compound; space group; case; theory; remark; result; measured
CoAs2; Pnnm; r2SCAN cell and atomic positions, with b > a > c; LAK + Boltzmann transport with a constant mean free path; not checked against measurements; "[ρ(B) − ρ(0)]/ρ(0) (orbital, B ⊥ J, mean of three axes, Bλ = 100 T nm) 0.26 %; [ρ(B) − ρ(0)]/ρ(0) (orbital, B ⊥ J, mean of three axes, Bλ = 1000 T nm) 14 %; longitudinal Lorentz-force magnetoresistance Δρ/ρ_0 (three-axis mean, B × mean free path = 100 T nm) 0.18 %; longitudinal Lorentz-force magnetoresistance Δρ/ρ_0 (three-axis mean, B × mean free path = 1000 T nm) 11 %"; -
CdCl2-type NiCl2; R-3m; -; rev-vdW-DF2; open d shells are described poorly without a U; average volume per atom 19.8 A^3/atom; volume = 20.31 Å³/atom (diffraction)
P42/nmc-phase ZrO2 whose cation sites are 3.12% Sc and whose anion sites are 1.56% Cl; -; fully relaxed, single Zr31ScO63Cl SQS; r2SCAN+rVV10; "this method missed its lab check; functionals disagree widely"; "mean static k value at fixed strain 62.6; lowest eigenvalue of the clamped static dielectric tensor 18.2; median principal value of the static relative permittivity tensor, constant strain 81.6; highest principal static k value at fixed strain 88.0"; -
amorphous SiO2 with 4.1 OH per nm²; -; GeH4 adsorbed, 1.45 nm² cell, gas at 10 Pa; transition-state theory on rev-vdW-DF2//r2SCAN+rVV10; "not checked against measurements; one patch of a glass that a learned potential made; the reference surface relaxed to a lower form; the slab has a lower form"; log10(θ) at adsorption-desorption equilibrium for the intact molecule, 250 °C, reactions ignored -8.1; -
dimerized Si(100) (2×1) fully covered by OH/H pairs, one per dimer, with the OH groups in line along one side of the row; -; "C atom (in C11H24N3Zr; bonded to 3 H and N; C-N 1.47 Å; one of 4 alike) of reacted ZrCp(NMe2)3 (turned into C11H24N3Zr (with H from the slab, on O)), 0.85 nm⁻² coverage"; r2SCAN ΔSCF on r2SCAN+rVV10 geometries; "not checked against measurements; other products may be lower"; "carbon 1s binding energy minus that of carbon bonded to 3 hydrogen atoms and one nitrogen atom in gaseous ZrCp(NMe2)3 -0.39 eV; initial-state part of the C 1s shift (relative to C bonded to 3 H and N in gaseous ZrCp(NMe2)3) 0.85 eV; final-state (screening) part of the C 1s shift (relative to C bonded to 3 H and N in gaseous ZrCp(NMe2)3) -1.24 eV"; -
gas-phase reaction ZnMe2(py) → ZnMe2 + pyridine; -; py: pyridine; r2SCAN-D4//PBE0-D3(BJ); not checked against measurements; bond dissociation enthalpy, ΔH_298 39.7 kJ/mol; -
a-InGaZnO (In:Ga:Zn = 1:2:1); -; "Ga atom (neighbours O at 1.85, 1.86, 1.89 and 1.90 Å; nearest metal Zn at 2.79 Å; 2.99 Å from the defect) at interstitial H (charge 0; as H on metal; nearest metals Zn at 1.8 Å, Ga at 2.5 Å, Ga at 2.9 Å, Ga at 3.0 Å and Ga at 3.1 Å)"; LAK on r2SCAN geometries; "a learned potential made the glass; the isotropic part lacks core polarization; this form is never the stable one in HSE06"; "⁶⁹Ga isotropic hyperfine coupling constant -20.9 MHz; ⁶⁹Ga principal HFCC (smallest in magnitude) -20.2 MHz; ⁶⁹Ga hyperfine tensor eigenvalue of second-largest magnitude -21.1 MHz; largest-magnitude principal value of the ⁶⁹Ga hyperfine tensor -21.4 MHz"; -
VZrP; Pnma; geometry optimized at the r²SCAN level, axis convention b < a < c; HSE06; -; "ballistic conductance per unit area across the (001) plane 0.294 ×10¹⁵ S/m²; ballistic conductance per unit area across the (100) plane 0.296 ×10¹⁵ S/m²; ballistic conductance per unit area across the (010) plane 0.269 ×10¹⁵ S/m²; ballistic conductance per unit area across the (110) plane 0.270 ×10¹⁵ S/m²; ballistic conductance per unit area across the (101) plane 0.297 ×10¹⁵ S/m²; ballistic conductance per unit area across the (011) plane 0.270 ×10¹⁵ S/m²"; -
gas-phase dissociative electron attachment e⁻ + AlCl2(dmae) → AlCl2 + dmae⁻; -; dmae: 2-dimethylaminoethoxo; ωB97M-V//ωB97X-D3(BJ); not checked against measurements; 0 K thermochemical threshold energy 4.46 eV; -
a-InGaO (In:Ga = 1:2); -; "O atom (bonded to 1 In and 2 Ga; 3.21 Å from the defect) at an O vacancy (charge 0; the missing O was bonded to 2 In and 1 Ga; nearest metals Ga at 1.6 Å, In at 1.9 Å, In at 2.4 Å, Ga at 3.0 Å and Ga at 3.4 Å)"; r2SCAN; "not checked against measurements; a learned potential made the glass; with the core hole its sign may differ"; "ΔE_B(O 1s, initial state) with respect to the pristine-film O average 0.20 eV; O 1s BE shift (initial state only, same atom, defective minus pristine) -0.29 eV"; -
HfN; Fm-3m; substitutional cobalt impurity at the nitrogen site (Co_{N}), element-rich limits at μ_i = μ_i(pure element) or where a vacancy formation energy reaches zero, other compounds neglected; RPBE on r2SCAN geometries; not checked against measurements; "E_sol(Co), Hf-rich, μ_Co = E_bulk(Co) 1.84 eV; E_sol(Co), N-rich, μ_Co = E_bulk(Co) 2.61 eV"; -
(Bi + F)-doped rutile TiO2 (8-f.u. cell, 1 Ti replaced with Bi, 1 O replaced with F); -; lowest-energy configuration found, relaxed at zero stress, space group Cm, ideal rutile axes a ≤ b, single domain, clamped, 0 K; LDA; "the same calculation in r2SCAN+rVV10 missed its lab check; undoped rutile TiO2 comes out much too soft"; "average static dielectric constant 52.3; zero-frequency relative permittivity along a 45.7; static permittivity in the b direction 45.7; static ε_r along c 65.4"; -
WSi2 film grown by thermal ALD from sequential WF6 and SiH3CH3 exposures, in that order, on Si-terminated tetragonal-phase WSi2(112); -; doses: 10 Pa for 2 s then 100 Pa for 10 s, with 5 s purges; a mean-field microkinetic model on rev-vdW-DF2 (worse than guessing on published processes); "this model missed its lab check; some by-products' volatility is assumed; saturation is unsure, as dense layers rebuild the surface; self-limited growth, off the film's composition, with solid C favoured; the amount may depend on the film's assumed reach"; "net number of Si atoms deposited per unit area per cycle at 300 °C 4.0 atoms/nm²; net number of W atoms deposited per unit area per cycle at 300 °C 5.4 atoms/nm²"; -
RuSi; Pm-3m; free-standing (100) nanofilm (thickness 0.44 nm), 3 atomic layers, Si-terminated on both sides, T = 300 K, transport along [011]; RPBE on rescaled r2SCAN geometries; not checked against measurements; "width-normalized ballistic conductance 5.24 G₀/nm; area-specific ballistic conductance G_bal/A 0.918 ×10¹⁵ S/m²; (G_bal/A)/(G_bal/A)_bulk 2.08; σ/σ_bulk (same constant τ) 1.24"; -
H/GaN(0001); -; "reaction GeH4(g) + H* → GeH3* + H2(g) (exchange with a surface group; the molecule's H atom bonds to the surface group's H atom, and the rest of the molecule stays on the surface) at a surface Ga atom, 0.75 ML H coverage, 1.05 nm² surface cell"; transition-state theory on HSE06-D3(BJ)//r2SCAN+rVV10; not checked against measurements; "log rate (base 10, s⁻¹ per free site) with the gas at 1 Torr as the initial state, at 700 °C 0.0; log rate (base 10, s⁻¹ per free site) with the gas at 1 Torr as the initial state, at 900 °C 0.7; log rate (base 10, s⁻¹ per free site) with the gas at 1 Torr as the initial state, at 1100 °C 1.3; log10 of the rate constant in s⁻¹ from the adsorbed state at 700 °C 5.2; log10 of the rate constant in s⁻¹ from the adsorbed state at 900 °C 6.5; log10 of the rate constant in s⁻¹ from the adsorbed state at 1100 °C 7.4"; -
amorphous In-Ga-Zn oxide (In:Ga:Zn = 2:1:3); -; In atom (bonded to 5 O at 2.07 to 2.23 Å), defect-free, quenched sample 2; r2SCAN with semicore states; "such values missed their lab check, which had only other elements; a learned potential made the glass"; ¹¹⁵In nuclear quadrupole coupling constant (C_Q) 401 MHz; -
a-InGaZnO (In:Ga:Zn = 3:1:1); -; O atom (bonded to 4 In at 2.12 to 2.31 Å), quenched sample no. 3, free of defects; r2SCAN; "such values missed their lab check; a learned potential made the glass"; "¹⁷O quadrupole coupling constant (C_Q) 5.68 MHz; quadrupole asymmetry parameter η 0.26"; -
gaseous C2F5⁺; -; singlet, cation of: pentafluoroethyl radical; ωB97X-D3(BJ); -; "vibrational zero-point energy 0.716 eV; smallest harmonic wavenumber 34 cm-1; highest harmonic frequency 1641 cm-1"; -
decomposition of surface-bound C2H2 to surface-bound CHC and H on Rh(111) with 4.0 coadsorbed CH3C per nm²; -; supercell area of 1.01 nm²; r2SCAN+rVV10//rev-vdW-DF2; "the same calculation in rev-vdW-DF2 missed its lab check on clean surfaces' barriers; any barrier to entering the layer is left out; the slab's lower magnetic state isn't used"; E_TS relative to the gas-phase reactant -2.03 eV; -
amorphous In-Ga-Zn oxide (In:Ga:Zn = 1:1:4); -; "O atom (bonded to 2 Ga and 1 Zn; 3.56 Å from the defect) at interstitial H (charge -1; as a hydroxyl; nearest metals Ga at 2.5 Å, Zn at 2.6 Å, Zn at 2.6 Å, In at 2.6 Å and Zn at 2.7 Å)"; r2SCAN; "such values missed their lab check; a learned potential made the glass; it may ionize in a larger cell; metals trap two of the electrons, and in HSE06 such forms are almost never as stable as charge +1"; "¹⁷O quadrupole coupling constant (C_Q) 5.47 MHz; quadrupole asymmetry parameter η 0.42"; -
a-InGaZnO (In:Ga:Zn = 2:2:1); -; "O atom (of a hydroxyl; neighbours In at 2.23 Å (which has 6 O), In at 2.25 Å (6 O); H at 0.986 Å; 0.99 Å from the defect) at interstitial H (charge -1; as a hydroxyl; nearest metals Ga at 2.3 Å, In at 2.6 Å, In at 2.7 Å, Ga at 2.7 Å and In at 2.9 Å)"; LAK on r2SCAN geometries; "such values missed their lab check; a learned potential made the glass; the structure isn't a minimum in HSE06; metals trap two of the electrons, and in HSE06 such forms are almost never as stable as charge +1"; "¹⁷O quadrupole coupling constant (C_Q) -5.32 MHz; quadrupole asymmetry parameter η 0.24"; -
neutral Ga atom interacting with a neutral Ir atom in vacuum; -; lowest-energy spin-unrestricted solution found; scalar-relativistic r2SCAN; spin-contaminated, so the true ground state's may differ; number of unpaired electrons (n_α − n_β) at r = 1.5 Å 0.00; -
acetic acid adsorbed on bare Al(111); -; coverage 0.91 per nm², intact; r2SCAN+rVV10; -; "shortest C-Al bond length between adsorbate and surface 2.10 Å; shortest O-Al bond length between adsorbate and surface 1.80 Å; maximum change in C–O bond length upon adsorption 0.236 Å; maximum change in C–H bond length upon adsorption 0.007 Å; maximum adsorption-induced C–C bond length change 0.007 Å"; -
a-InGaZnO (In:Ga:Zn = 1:4:1); -; "Ga atom (bonded to 5 O; 3.06 Å from the defect) at an O vacancy (charge +2; the missing O was bonded to 1 In and 2 Ga; nearest metals Ga at 2.1 Å, Ga at 2.3 Å, Ga at 2.5 Å, In at 2.9 Å and Ga at 2.9 Å)"; r2SCAN; "not checked against measurements; a learned potential made the glass; without the cell's charged background, about 0.2 eV higher per unit of positive charge; with the core hole its sign may differ"; "ΔE_B(Ga 1s, initial state) with respect to the pristine-film Ga average 0.22 eV; Ga 1s BE shift (initial state only, same atom, defective minus pristine) 0.06 eV"; -
NiSi; Pnma; MnP structure with b < a < c, under uniaxial tensile stress in the [110] direction; RPBE; "not checked against measurements; not well converged with the k-mesh, so an early peak may not be real"; nominal tensile strain at the stress maximum 15 %; -
the reaction Ir(acac)* → Ir(CH3C(O)CHC(CH2)O)* + H* on Al/Ir-terminated IrAl(110); -; acac: acetylacetonate; harmonic transition-state theory on optB88-vdW//rev-vdW-DF2; the same calculation in rev-vdW-DF2 missed its lab check on barriers; "base-10 logarithm of the forward reaction rate constant in s⁻¹ at 200 °C 5.6; base-10 logarithm of the forward reaction rate constant in s⁻¹ at 300 °C 6.9; base-10 logarithm of the forward reaction rate constant in s⁻¹ at 400 °C 7.7; base-10 logarithm of the per-site reverse rate constant in s⁻¹ at 300 °C and unit coverages 2.7"; -
amorphous In-Ga-Zn oxide (In:Ga:Zn = 1:3:6); -; "O atom (bonded to 1 Ga and 2 Zn; to 1 Ga and 3 Zn without the defect; 2.62 Å from the defect) at an O vacancy (charge 0; the missing O was bonded to 1 Ga and 3 Zn; nearest metals Zn at 2.1 Å, Zn at 2.1 Å, Zn at 2.5 Å, Ga at 2.6 Å and Ga at 3.1 Å)"; r2SCAN; "not checked against measurements; a learned potential made the glass; with the core hole its sign may differ"; "ΔE_B(O 1s, initial state) with respect to the pristine-film O average -0.57 eV; O 1s BE shift (initial state only, same atom, defective minus pristine) -0.49 eV"; -
Zn17La2; R-3m; cell and coordinates from the r²SCAN meta-GGA; r2SCAN + Boltzmann transport with a constant relaxation time; this method missed its lab check on Hall coefficients for a constant mean free path; "low-field Hall coefficient R_0 for H ∥ a at T = 295 K 1.02 ×10⁻¹⁰ m³/C; low-field ordinary Hall coefficient R_H at 295 K for B ∥ c 4.71 ×10⁻¹⁰ m³/C; directional mean of the ordinary Hall coefficient for ω_cτ ≪ 1 at 295 K (R_H < 0 for electrons) 2.25 ×10⁻¹⁰ m³/C"; -
aqueous cleavage of the Si-O bond of SiF3-OSi(CH3)3 (a cluster model of a silylated oxide or low-k film) by water; -; associative mechanism, in pure water, 3 extra water molecules treated explicitly; PBE0-D3(BJ)/SMD//B3LYP-D4; this method missed its lab check; "free energy of the pre-reaction complex with respect to the isolated reactants at 25 °C 25.8 kJ/mol; Gibbs energy of the first transition state relative to the separated reactants (2 Si-O bonds form, 25 °C) 76.2 kJ/mol; free energy of intermediate 1 (adduct) at 25 °C with respect to the separated reactants 37.9 kJ/mol; relative Gibbs energy of TS2 (Si-O cleavage and H transfer, 25 °C, separated reactants = 0) 49.9 kJ/mol; relative Gibbs energy of the adduct INT2 (25 °C, separated reactants as zero) 26.5 kJ/mol; Gibbs free energy of TS3 (H transfer) relative to the separated reactants at 25 °C 28.8 kJ/mol"; -
α-AlF3(11-20); -; reaction AlH* + 2 F* → Al vacancy + AlHF2(g) at a top Al atom (originally bonded to 5 F), 1.39 nm² cell; ωB97M-V//r2SCAN+rVV10; not checked against measurements; desorption energy (E_des) of the etch product 3.92 eV; -
loss of one H atom from adsorbed CH2CHCH2 to the surface, forming CH2CHCH* and H*, on Si-terminated CoSi2(111); -; -; optB88-vdW//rev-vdW-DF2; "the same calculation in rev-vdW-DF2 missed its lab check; the barrier may be too low, as DFT didn't follow the whole path"; intrinsic activation energy of the surface step, from the adsorbed reactant 0.83 eV; -
polar orthorhombic (Pca21) HfO2 with Al on 6.25% of the cation sites and Nb on 6.25% of the cation sites; -; (001) film at -2% biaxial strain, one quasi-random Hf28Al2Nb2O64 cell; r2SCAN+rVV10; -; "average effective coordination number of Al 5.2; average bond length of Al 1.917 Å; average effective coordination number of Hf 6.7; average bond length of Hf 2.112 Å; average effective coordination number of Nb 6.5; average bond length of Nb 2.028 Å"; -